First-principles data

crystal & space group & system & method & remark & result & experiment \\
\hline
wurtzite SiGe & P63mc & -1.2% uniaxial strain along [11-20] & BLYP & - & lowest q = 0 optical phonon frequency ν$_{opt}$ (minus sign if imaginary) 77.47 cm-1 & - \\
spinel Sn$_3$N$_4$ & Fd$\bar{3}$m & - & MACE-MPA-0 (machine-learned potential) & - & E − E(I$\bar{4}$3d) -140.9 meV/atom & - \\
CaNb$_2$O$_6$ & P4$_2$/mnm & under biaxial strain of -3.6% in the (001) plane & r2SCAN meta-GGA & - & volume 12.0 A^3/atom & unstrained CaNb2O6 (Pbcn): volume = 12.41 Å³/atom (diffraction) \\
cubic CdTe & - & - & DFT (PBEsol) & - & ρ$_{calc}$ 5.799 g/cm^3; average nearest-neighbor distance 2.816 angstrom; a-axis length 6.502 angstrom; average of the 4 shortest interatomic distances from the Te site 2.816 angstrom & density = 5.87 g/cm³ (cubic, 300 K), a = 6.482 Å (zincblende, 298 K) \\
Na$_3$InF$_6$ & Fm$\bar{3}$m & - & DFT (PBEsol) & doubtful & harmonic average of the effective mass of holes over crystal directions 2.862 m₀ & - \\
TiAg & Pm$\bar{3}$m & lattice fixed to that of LuAg & DFT-LDA & - & computed energy band gap 0.00 eV & - \\
Al4S3Se3 & P2/m & -0.75% uniaxial strain along [100] & HSE06@PBE & - & computed min. direct gap 1.329 eV & - \\
PdCoSi$_4$ & P4/mmm & - & SevenNet-l3i5 (machine-learned potential) & doubtful: it relaxed to a cell whose proportions differ from the given one's by over 8% & isotropic shear modulus μ (Hill approximation) 30.61 GPa; modulus of elasticity (Hill average) 85.92 GPa; C$_{11}$ 187.9 GPa; C$_{12}$ 119.1 GPa; C$_{13}$ 133.9 GPa; C$_{33}$ 187.6 GPa & - \\